tetragonal In$_3$Mg (space group P4/mmm), started as P4/mmm / DFT (LDA) (remark: doubtful) / frequency of the lowest Γ-point optical mode (negative values denote imaginary frequencies): 36.60 cm⁻¹
trigonal CuPtSn$_2$ (space group P-3m1), -0.8% biaxial strain in the (0001) plane / DFT-PBEsol / strain perpendicular to the (0001) plane: 0.753 %
WSnS4 (space group P-6m2) / r2SCAN+D3(BJ) / unit-cell parameter a: 3.366 Å / c lattice constant: 12.28 Å / mass density: 5.936 g/cm³ / nearest-neighbor distance averaged over all atoms: 2.494 Å
monoclinic ordered W$_{0.5}$Mo$_{0.5}$O$_3$ (space group P2$_1$/m) / rev-vdW-DF2 / directionally averaged hole effective mass (harmonic mean): 1.769 m₀
monoclinic ordered MgS$_{0.25}$Se$_{0.75}$ (space group Pm) / SevenNet-0 (machine-learned potential) / heat of formation: -1.3 eV atom⁻¹
trigonal Al$_3$Pt$_2$ (space group P-3m1) / EAM (force field) / atomic volume: 16 Å^3/atom
Mn6RuPtN2 (space group P4/mmm) / DFT (LDA) (remark: doubtful: it includes the strain energy of another functional's geometry) / heat of formation: -0.3 eV atom⁻¹
hcp Re (space group P6$_3$/mmc), -0.75% biaxial strain in the (0001) plane / DFT-PBEsol / unit-cell parameter a: 2.730 Å / c lattice constant: 4.464 Å / mass density: 21.46 g/cm³ / nearest-neighbor distance averaged over all atoms: 2.730 Å / d$_{min}$(Re–first shell): 2.730 Å / distance from rhenium to the furthest atom in its first coordination sphere: 2.732 Å [experiment: unstrained Re (hcp, P63/mmc): a = 2.76, c = 4.46 Å (298 K); unstrained Re (hexagonal, P63/mmc): density = 21 g/cm³ (293.15 K)]
hexagonal B$_2$LuOs$_3$ (space group P6/mmm) / DFT-PBEsol / unit-cell parameter a: 5.472 Å / c lattice constant: 2.996 Å / mass density: 16.40 g/cm³ / nearest-neighbor distance averaged over all atoms: 2.314 Å [experiment: a = 5.456, c = 3.064 Å (polycrystal, powder XRD)]
Au3Cu3Sn2 (space group P-6m2), +2% biaxial strain in the (0001) plane / revPBE+SOC / DOS within ~0.2 eV of E$_F$: 0.288 states/eV per atom
cotunnite-type Cl$_2$Sn (space group Pnma) / vdW-DF / atomic volume: 29 Å^3/atom [experiment: volume = 26.49 Å³/atom (diffraction)]
monoclinic CrTa$_2$W$_2$Zr (space group C2/m) / DFT-PBEsol / frequency of the lowest Γ-point optical mode (negative values denote imaginary frequencies): 95.47 cm⁻¹
Hf3N2O3 (space group Cmcm), +0.75% uniaxial strain along [001] / DFT-r2SCAN / electron effective mass: 0.93 m₀
hexagonal Al$_3$Sc$_2$Ta$_2$ (space group P6/mmm), +0.5% biaxial strain in the (0001) plane / DFT-PBEsol / unit-cell parameter a: 5.256 Å / c lattice constant: 5.254 Å / mass density: 7.038 g/cm³ / nearest-neighbor distance averaged over all atoms: 2.711 Å / d$_{min}$(Ta–first shell): 2.513 Å / distance from tantalum to the furthest atom in its first coordination sphere: 3.284 Å
TeZn / HSE06@PBE / calculated minimum direct energy gap: 1.897 eV [experiment: band gap = 2.26 eV]
trigonal SeTe$_5$Zn$_6$ (space group P3m1), -2% uniaxial strain along [1-100] / vdW-DF-cx / atomic volume: 27 Å^3/atom